Computed values

[HSE06 hybrid DFT] WRu3 (space group I4/mmm): Debye characteristic temperature from elastic data = 507.8 K
[PBEsol+SOC] CoVO3 (space group Cmcm): average DOS within approximately ±0.2 eV of the Fermi level = 1.010 states/eV per atom, maximum site-projected spin moment = 2.341 μ_B, maximum absolute m_orb over all atomic sites = 0.184 μ_B
[r2SCAN meta-GGA] ordered SnSe0.5S1.5 (space group R-3m): average volume per atom = 24.6 Å3/atom
[HSE06 hybrid DFT] ZrMo2N3 (space group P-6m2), in the ZrNb2N3 lattice: average DOS within approximately ±0.4 eV of the Fermi level = 0.382 states/eV per atom
[r2SCAN meta-GGA] FeRh2In (space group P4/mmm), at a pressure of 9 GPa (remark: without LO-TO splitting): highest phonon wavenumber at q = 0 (without LO–TO splitting) = 264 1/cm
[MS2] GaSn (space group P-6m2) (remark: doubtful): mean Fermi velocity ⟨v_F⟩ = 13.36 10⁵ m/s
[rVV10] BaPbI (space group R-3m), uniaxially strained by +3% along [11-20], zero transverse strain: E(ε) − E(0) = 4.140 meV/atom, stress along the uniaxial loading direction (positive for tension) = 0.974 GPa
[r2SCAN meta-GGA] Cs2TlVSe4 (space group I-42m), uniaxially strained by -2.25% along [110], zero transverse strain: lowest ω_opt(Γ) (< 0 if imaginary) = 31.69 1/cm
[rev-vdW-DF2] MgHfNi2 (space group Immm): average DOS within approximately ±0.4 eV of the Fermi level = 0.685 states/eV per atom
[DFT (PBEsol)] GaAl2N3 (space group Imm2), -0.75% axial strain in the [001] direction: average volume per atom = 10.7 Å3/atom
[HISS] BaNiSn2Ge (space group I4mm): average volume per atom = 23.2 Å3/atom
[PBEsol on HSE06 bands + spin-orbit coupling] cubic boron nitride: directionally averaged electron mobility at room temperature = 1260 cm² V⁻¹ s⁻¹, isotropically averaged hole mobility (T = 300 K) = 374.7 cm² V⁻¹ s⁻¹; vs measured: electron mobility = 200 cm²/(V s) (cubic, 300 K), hole mobility = 500 cm²/(V s) (cubic, 5e+18 carriers per cm³, Hall mobility, p-type)
[r2SCAN meta-GGA] InGaAlBSb4 (space group I-4) (remark: doubtful): ε(0) = 15.2
[HSE06 hybrid DFT] Ca2MoO5 (space group C2), at 6 GPa: calculated E_g^dir = 4.696 eV
[DFT-LDA] RbTlTeSe4 (space group Cm): calculated bandgap = 0.56 eV
[r²SCAN+SOC] LaTi2Mn3 (space group P4/mmm) (remark: doubtful): average DOS within approximately ±0.2 eV of the Fermi level = 0.884 states/eV per atom, maximum site-projected spin moment = 3.236 μ_B, maximum absolute m_orb over all atomic sites = 0.009 μ_B
[DFT (PBEsol)] Cs2CaMgP2 (space group P-4m2): ε(0) = 12.5
[DFT (PBEsol)] Rb2NaLiSe2 (space group P-4m2): average volume per atom = 28.2 Å3/atom
[TM] Ti4CuZn (space group P4/mmm): calculated bandgap = 0.00 eV
[MACE-MPA-0 (machine-learned potential)] zinc tin diphosphide (space group P-4m2), (001)-plane biaxial strain: +2%: average volume per atom = 23.8 Å3/atom
[r2SCAN meta-GGA] ZrCoNiSi2 (space group I-4m2), +2% axial strain in the [001] direction: average volume per atom = 13.6 Å3/atom
[r2SCAN meta-GGA] BaSr3Mg2As2P2 (space group Cm): mass density = 3.794 g/cm^3, average nearest-neighbor distance = 2.818 Å, unit-cell edge length a = 16.47 Å, unit-cell edge length b = 4.395 Å, lattice parameter c = 7.989 Å, conventional-cell β = 90.82 degrees
[HSE06 hybrid DFT] BaCuZn2 (space group R3m): average DOS within approximately ±0.2 eV of the Fermi level = 0.474 states/eV per atom, mean Fermi velocity ⟨v_F⟩ = 6.546 10⁵ m/s
[DFT (PBEsol)] MoCuPt (space group I4mm): bulk resistivity × MFP, basal plane = 8.671 10⁻¹⁶ Ω m², ρλ along the c-axis = 14.35 10⁻¹⁶ Ω m², Poisson's ratio (Voigt–Reuss–Hill average) = 0.295, polycrystalline P-wave velocity = 5.319 km/s, polycrystalline shear wave velocity = 2.866 km/s, Debye characteristic temperature from elastic data = 396.9 K
[DFT-LDA] L10 NiFe (space group P4/mmm), (110)-plane biaxial strain: +1.5%: net spin moment = 1.44 μB per atom; vs measured: unstrained NiFe (alloy, Fm-3m): saturation moment per atom = 1.64 μB (magnetic induction)
[r2SCAN meta-GGA] Ag2Al2Se3Te (space group C2), -3% biaxial strain in the (001) plane, other dimensions held: calculated E_g^dir = 1.926 eV
[DFT (PBEsol)] In2GaAl3N6 (space group P31m): bulk elastic modulus = 174 GPa
[PET-MAD-S 1.6+D3(BJ) (machine-learned potential)] AuInTe2 (space group I-42m): elastic stiffness constant C44 = 6.76 GPa, Poisson's ratio (Voigt–Reuss–Hill average) = 0.302
[r²SCAN+D3(BJ)] LaTaO4 (space group Cmc21), +2% uniaxial strain along [010], other dimensions held: average high-frequency dielectric constant = 4.660, directionally averaged long-wavelength refractive index = 2.159; vs measured: unstrained LaTaO4 (monoclinic P21/c): electronic permittivity = 4.63 (ceramic, 300 K, infrared reflectivity fit)
[DFT (PBEsol)] In3GaS4Te2 (space group Cm): isotropic shear modulus μ (Hill approximation) = 12.13 GPa, Young's modulus (Voigt–Reuss–Hill average) = 29.98 GPa, maximum phonon frequency at Γ (simulation cell) = 351.9 1/cm, ΔE_mix vs. I41md Ga2S2Te and I41md In2S2Te = -0.798 meV/atom, Poisson's ratio (Voigt–Reuss–Hill average) = 0.236, polycrystalline P-wave velocity = 2.800 km/s
[DFT-LDA] magnesium selenate (space group I-4): effective mass of electrons = 0.65 mₑ
[DFT (PBEsol)] K3Cu3As2 (space group R-3m) (remark: doubtful): average high-frequency dielectric constant = 8.274, directionally averaged long-wavelength refractive index = 2.877